Simulation summary

When a sheet of CoBrCl (+0.5% biaxial strain in its plane) is calculated with MACE-MPA-0 (machine-learned potential) (remark: without LO-TO splitting), the maximum zone-center phonon frequency (no LO-TO splitting) is 197 cm-1.
When TiMoH [Cm, No. 8] (-3% uniaxial strain along [001]) is calculated with PBEsol, the cell length a is 4.824 Å, the lattice constant b is 3.126 Å, the cell length c is 4.423 Å, the D_calc is 7.250 g/cm³, the mean NN distance is 1.834 Å and the min. Ti–1NN distance is 1.862 Å.
When SnGe3 [R3m, No. 160] (-1.5% uniaxial strain along [11-20], other dimensions held) is calculated with LDA, the density of electronic states g(E) within roughly 0.2 eV on either side of the Fermi level is 0.038 states/eV per atom, the E(ε) − E(0) is 2.139 meV atom⁻¹ and the longitudinal stress in uniaxial tension (+) or compression (−) is -1.874 GPa.
When a nanosheet of GeSb2SeTe3 (+1.5% biaxial strain in its plane) is calculated with r2SCAN (remark: doubtful), the ionization potential (IP) is 5.24 eV.
We ran AM05 on SrNi2ZrO6 [P4/mmm, No. 123] (at 12 GPa) and found that its density of electronic states g(E) within roughly 0.2 eV on either side of the Fermi level is 0.243 states/eV per atom.
We ran PW91 on tetragonal SrRuO3 [I4/mcm, No. 140] (+3% uniaxial strain along [110], other dimensions held) and found that its total magnetic moment per atom is 0.39 μB/atom. As measured, unstrained SrRuO3 (Pnma) has a saturation moment per atom of 0.32 μB.
When WNbS4 [P-6m2] (-1% biaxial strain in the (0001) plane) is calculated with PBE+D3(BJ), the cell volume per atom is 17.7 A^3/atom.
We ran LDA (VWN) on HfZrSn2S4Se4 [P3m1, No. 156] and found that its calculated bandgap energy is 0.41 eV.
We ran PBEsol on CuZnSn2O6 [R3] and found that its D_calc is 6.765 g/cm³, its mean NN distance is 2.038 Å, its cell length a is 5.304 Å, its cell length c is 13.97 Å and its ⟨d⟩ from the Cu site to its 6 NNs is 2.117 Å.
We ran LDA on InAlGa2N3P [Pm, No. 6] (-2% biaxial strain in the (001) plane) and found that its E(ε) − E(0) is 9.906 meV atom⁻¹ and its ⟨σ∥⟩ (tension positive) is -5.805 GPa.
We ran PBE on HgSe [P3221] (remark: without LO-TO splitting) and found that its maximum zone-center phonon frequency (no LO-TO splitting) is 221 cm-1. In the lab, HgSe (F-43m) shows a highest zone-centre phonon of 132 cm⁻¹ (far-infrared reflectivity).
We ran PBEsol+D3(BJ) on a nanosheet of Ga4TeSeS2 (+1% biaxial strain in its plane) and found that its direction-averaged hole mass mh (harmonic mean) is 0.197 m_e, its E(ε) − E(0) is 1.439 meV atom⁻¹ and its average in-plane stress σ2D (+ tensile, − compressive) is 0.922 N/m.